| compound | symmetry | method | volume [Å³/atom] | measured |
|---|---|---|---|---|
| SrCeV₂O₈ | I4̄m2, No. 119 | r²SCAN | 14.4 | - |
| SnPO3F | Cc | GGA-PBEsol | 17.7 | SnPO3F (P21/c): volume 14.88 Å³/atom (diffraction) |
| Na₂CaOsH₆ | R3̄, No. 148 | r²SCAN | 10.8 | - |
| YbPdH3 | Pm-3m | r²SCAN | 10.1 | - |
| LiZnI₇ | P1, No. 1 | r²SCAN | 41.2 | - |
| bismuth cobaltate | Cc, No. 9 | r2SCAN+U | 12.2 | - |
| trisodium arsenide | P6₃/mmc, No. 194 | r2SCAN+rVV10 | 24.4 | volume 25.17 Å³/atom (diffraction) |
| Tc₂OsZn | Fm3̄m, No. 225 | r²SCAN | 14.1 | - |
| LaGaSe₂ | R3̄m, No. 166 | r2SCAN+rVV10 | 29.1 | - |
| Heusler Rh₂MnSn | Fm3̄m, No. 225 | r²SCAN | 15.3 | volume 15.20 Å³/atom (diffraction) |
| WRu3B8 | Pmm2 | r²SCAN | 9.0 | - |
| PtGeAs | P2₁/c, No. 14 | HSE | 18.0 | - |